Calculated properties

Zr2BTe(11-20) surface in P6_3/mmc, 5.4-Å-thick slab by PBEsol -> surface formation energy 2.00 J m⁻²
ScTiCu4Al2 in P4/mmm by r²SCAN+rVV10 -> electronic density of states near the Fermi level (within about 0.4 eV) 0.296 states/eV per atom
Mg4Pt2PdAu in R-3m, gallium-on-platinum substitution, 1/8 substitution by HSE06 -> electronic density of states near the Fermi level (within about 0.4 eV) 0.280 states/eV per atom
Ba2SrMg in P4/mmm by r2SCAN -> ΔHf -0.03 eV/atom
RhNi4(1 0 0) surface in I4/m, 8.4-Å-thick slab by r²SCAN+rVV10 -> net magnetic moment μ 0.85 μB per atom
LaAgSeTe in P2_1/c by HSE06 -> a 6.842 Å, b-axis lattice constant 8.008 Å, c-axis length 7.892 Å, ∠(a, c) of the conventional cell 95.48 deg
ErTiGe in P4/nmm by r2SCAN -> mean atomic volume 21.1 Å^3/atom [experiment: volume = 20.07 Å³/atom (diffraction)]
magnesium hafnate in R-3, neutral hafnium vacancy, calculated in a cell of 40 atoms by PBEsol -> total magnetic moment per cell 4 μ_B, highest spin moment of any atom 0.593 μ_B
Sc2ZrS3 in P6_3/mmc, neutral scandium interstitial, calculated in a cell of 36 atoms by optPBE-vdW -> electronic density of states near the Fermi level (within about 0.4 eV) 0.527 states/eV per atom
PtCoNi2Si2 in P4mm by PET-OMat-S (machine-learned potential) -> C44 62.38 GPa, polycrystalline Poisson's ratio ν (Hill average) 0.345, longitudinal sound velocity vl (polycrystalline) 5.491 km s⁻¹, polycrystalline shear wave velocity 2.671 km s⁻¹, Debye temperature (elastic) 388.6 K
SrHOBr(11-20) surface in P6_3mc, 10.4-Å-thick slab by r²SCAN+D3(BJ) -> ionization potential (IP) 6.23 eV
SrCuNiP2(1 0 0) surface in I-4m2, 6.0-Å-thick slab by HSEsol (remark: doubtful) -> electronic density of states near the Fermi level (within about 0.2 eV) 0.397 states/eV per atom
ordered Mg0.5Zn0.5O(1 0 0) surface in Pmma, 14.8-Å-thick slab by LDA -> electron affinity (EA) 3.16 eV
BaZn2InSn in P4/nmm, (100) surface, 9.3 Å film by PBEsol (remark: doubtful) -> electronic density of states near the Fermi level (within about 0.2 eV) 0.408 states/eV per atom
Ga4Al3AsSb6 in Cm, silicon-on-gallium substitution (site 3 of 4), 1/12 substitution by r²SCAN+SOC (remark: doubtful: it includes the strain energy of another functional's geometry) -> substitutional energy 1.41 eV
tetragonal scheelite BiVO4 in I41/a, (101) surface, 9.3 Å film by HLE16 -> ionization potential (IP) 7.69 eV
K2FeRuS6 in R3m by PBEsol -> bulk modulus K 33 GPa
Ra2VNbO6 in I4/mmm, lanthanum-on-radium substitution, 1/6 substitution by r2SCAN (remark: not the ground state) -> electronic density of states near the Fermi level (within about 0.4 eV) 0.170 states/eV per atom, spin polarization near the Fermi level 97.34 %, total magnetic moment per cell 7 μ_B, highest spin moment of any atom 2.066 μ_B
Cd4HgS2TeSe2 in Cm by PET-OMAD-S (machine-learned potential) -> polycrystalline shear wave velocity 1.592 km s⁻¹, Debye temperature (elastic) 176.1 K
Y3C in Immm, zirconium-on-yttrium substitution (site 1 of 2), 1/27 substitution by r2SCAN -> substitutional energy -0.12 eV
Ti2VCN2 in I4/mmm by PBEsol -> mean atomic volume 9.1 Å^3/atom
Mg2ZnO3 in P-3m1, bismuth-on-zinc substitution, 1/4 substitution by LAK (remark: doubtful: it includes the strain energy of another functional's geometry) -> substitutional energy 6.18 eV
TiMo6Al in C2/m, neutral Mo vacancy (next to 3 Al, 10 Mo and 1 Ti), 24-atom cell, from the pure elements by LDA (remark: doubtful: it includes the strain energy of another functional's geometry) -> energy of formation 3.31 eV
Nb5Mo4Fe(1 1 0) surface in P4/mmm, 9.0-Å-thick slab by HSE06 (remark: doubtful: it includes the strain energy of another functional's geometry) -> surface formation energy 2.69 J m⁻²
Sr2MnO3Cl in P4/nmm by PBEsol+DMFT -> highest long-lived on-site d-electron moment in the paramagnetic (PM) phase 3.849 μ_B, maximum equal-time d-shell moment 3.932 μ_B
CsLiCu2Br4 in I222 by HSE06 -> ΔHf -1.21 eV/atom
Co3Pd in P4/mmm, gold-on-palladium substitution, 1/8 substitution by PET-OMat-S (machine-learned potential) -> substitutional energy 0.32 eV
Pt5Cu2Ga in Pbam by r²SCAN+rVV10+SOC -> electronic density of states near the Fermi level (within about 0.4 eV) 0.610 states/eV per atom
TaW3S2Se6 in P3m1, nitrogen-on-sulfur substitution (site 2 of 2), 1/6 substitution by GFN1-xTB (tight binding) -> electronic density of states near the Fermi level (within about 0.4 eV) 0.468 states/eV per atom
HfGeO4 in C2/c, neutral Ge-on-Hf antisite, 24-atom cell, from the pure elements by MS2 (remark: doubtful: it includes the strain energy of another functional's geometry) -> energy of formation 8.16 eV
HfNiSi2(1 0 0) surface in P4/nmm, 11.0-Å-thick slab by PBEsol -> electronic density of states near the Fermi level (within about 0.2 eV) 0.560 states/eV per atom
Tl2MnGeCl6(10-10) surface in R-3, 8.3-Å-thick slab by BEEF-vdW (remark: not the ground state) -> ionization potential (IP) 5.99 eV